DFT results

We ran r2SCAN meta-GGA on zinc silicon nitride (#160) and found that its compression modulus is 189 GPa.

We ran MACE-MPA-0 (machine-learned potential) on FeCrSiGe (#4) and found that its compression modulus is 129 GPa.

We ran DFT (PBE) on Nb (Im-3m) and found that its compression modulus is 171 GPa. In experiments on it, the bulk modulus is 170.2 GPa (bcc).

We ran MACE-MPA-0 (machine-learned potential) on L12 ScPt3 and found that its compression modulus is 193 GPa.

When NaLaTe2 (R-3m) is calculated with MACE-MPA-0+D3(BJ) (machine-learned potential), the compression modulus is 28 GPa.

When intermetallic PtAg3 (#221) is calculated with vdW-DF2, the compression modulus is 86 GPa.

We ran PET-OMat-S (machine-learned potential) on intermetallic Ru7Co (#38) and found that its compression modulus is 280 GPa.

We ran MACE-MPA-0 (machine-learned potential) on InGaSb2 (P3m1) and found that its compression modulus is 44 GPa.

When the lithium sodium copper sulfide LiNa2CuS2 (#187) is calculated with PET-OMat-S (machine-learned potential), the compression modulus is 40 GPa.

We ran PET-OMat-S (machine-learned potential) on Pb2TiMnO6 (P4/mmm) and found that its compression modulus is 153 GPa.

When ThPb2 (P4/nmm) is calculated with DFT (PBEsol), the compression modulus is 68 GPa.

When LuHgSn (F-43m) is calculated with DFT (PBEsol), the compression modulus is 64 GPa.

We ran DFT (PBEsol) on ruthenium ditelluride (#205) and found that its compression modulus is 128 GPa.

We ran r2SCAN meta-GGA on fcc cobalt and found that its compression modulus is 215 GPa. Experimentally, it has a bulk modulus of 182 GPa (300 K).

We ran PET-OMat-S (machine-learned potential) on CuNi2AgAl4 (P4/mmm) and found that its compression modulus is 133 GPa.

When copper indium diselenide (#160) is calculated with PET-OMat-S (machine-learned potential), the compression modulus is 50 GPa. Experiment gives CuInSe2 (chalcopyrite, I-42d) a bulk modulus of 48 GPa.

We ran PET-OMat-S (machine-learned potential) on VSiC2 (P3m1) and found that its compression modulus is 195 GPa.

When intermetallic FeCo5Pt6 (#65) is calculated with EAM (force field), the compression modulus is 232 GPa.

When ordered Cd0.5Zn0.5Te (#156) is calculated with PBE+D3, the compression modulus is 43 GPa.

We ran Stillinger-Weber (force field) on ordered Cd0.5Zn0.5S (#115) (in the CdZnSe2 lattice) and found that its compression modulus is 52 GPa.

We ran PET-MAD-S 1.6 (machine-learned potential) on CdHgSeTe (#156) and found that its compression modulus is 41 GPa.

When intermetallic NiCd3 (#221) is calculated with r2SCAN meta-GGA, the compression modulus is 92 GPa.

We ran PBE+D3(BJ) on YTeCl (#186) and found that its compression modulus is 21 GPa.

When GeMgSeTe (#123) is calculated with PET-OMAD-S (machine-learned potential), the compression modulus is 58 GPa.